Computed values

| compound | space group | system | method | remark | result | experimental value |
|---|---|---|---|---|---|---|
| C1 Hf1 N2 W2 | P3m1, #156 | external pressure of 12 GPa | r²SCAN | - | volume 10.4 Å³ per atom | - |
| ordered Hf0.5Zr0.5TaSi2 | Pmm2, #25 | - | r²SCAN | - | theoretical band gap 0.00 eV | - |
| L12 LuPt3 | Pm-3m | - | PET-OMat-S (machine-learned potential) | - | volume 16.9 Å³ per atom | volume = 16.33 Å³/atom (diffraction) |
| Al4 Cu1 Ni3 | P4/mmm, #123 | - | LDA | doubtful: it includes the strain energy of another functional's geometry | formation energy -0.58 eV per atom | - |